DFT results

Task: estimate the PBEsol result for Ta3V4 (I4/mmm) (remark: without LO-TO splitting).
Answer: highest-frequency Γ mode without LO–TO splitting 240 cm⁻¹

Q: What does PBEsol give for Mn2IrO4 (P2/m, No. 10) (remark: without LO-TO splitting)?
A: The highest-frequency Γ mode without LO–TO splitting is 519 cm⁻¹.

Q: What does MACE-MPA-0 (machine-learned potential) give for Ni3Ge4 (C2/m, No. 12) (remark: without LO-TO splitting)?
A: The highest-frequency Γ mode without LO–TO splitting is 268 cm⁻¹.

Q: What does PBEsol give for IrF3 (R-3c) (remark: without LO-TO splitting)?
A: The highest-frequency Γ mode without LO–TO splitting is 569 cm⁻¹.

Q: What does PET-OMat-S (machine-learned potential) give for Zr5IrIn4 (P4/mmm, No. 123) (remark: without LO-TO splitting)?
A: The highest-frequency Γ mode without LO–TO splitting is 198 cm⁻¹.

Q: What does r2SCAN+D3(BJ) give for C10H10Cl4N2Pt (C2/m, No. 12) (external pressure of 6 GPa) (remark: without LO-TO splitting)?
A: The highest-frequency Γ mode without LO–TO splitting is 3286 cm⁻¹.

Q: What does PBEsol give for SrPdIn (P-62m, No. 189) (remark: without LO-TO splitting)?
A: The highest-frequency Γ mode without LO–TO splitting is 146 cm⁻¹.

Q: What does PET-OMat-S (machine-learned potential) give for LaZnGa (C2/m, No. 12) (remark: without LO-TO splitting)?
A: The highest-frequency Γ mode without LO–TO splitting is 190 cm⁻¹.

Q: What does optB88-vdW give for HgCdSTe (R3m) (remark: without LO-TO splitting)?
A: The highest-frequency Γ mode without LO–TO splitting is 241 cm⁻¹.

Task: estimate the HSE06 result for NbW2Pt2Al4 (C222, No. 21) (remark: without LO-TO splitting).
Answer: highest-frequency Γ mode without LO–TO splitting 385 cm⁻¹

In the lab, Cs2GeF6 (Fm-3m) shows a highest zone-centre phonon of 614 cm⁻¹ (powder, Raman).
Q: What does PBEsol give for Cs2GeF6 (Fm-3m) (remark: without LO-TO splitting)?
A: The highest-frequency Γ mode without LO–TO splitting is 570 cm⁻¹.

Q: What does SevenNet-l3i5 (machine-learned potential) give for Sr3RuO6 (R-3, No. 148) (remark: without LO-TO splitting)?
A: The highest-frequency Γ mode without LO–TO splitting is 641 cm⁻¹.

Q: What does EAM (force field) give for MoWCoAl6 (P2, No. 3) (remark: without LO-TO splitting)?
A: The highest-frequency Γ mode without LO–TO splitting is 306 cm⁻¹.

Q: What does SevenNet-0 (machine-learned potential) give for Hf5C4S (R-3m) (remark: without LO-TO splitting)?
A: The highest-frequency Γ mode without LO–TO splitting is 641 cm⁻¹.

Task: estimate the MACE-MPA-0 (machine-learned potential) result for Fe7GaAl4 (P-3m1, No. 164) (remark: without LO-TO splitting).
Answer: highest-frequency Γ mode without LO–TO splitting 327 cm⁻¹

Q: What does SevenNet-l3i5+D3(BJ) (machine-learned potential) give for C46H26Br6N8O12 (P-1, No. 2) (external pressure of 3 GPa) (remark: without LO-TO splitting)?
A: The highest-frequency Γ mode without LO–TO splitting is 3354 cm⁻¹.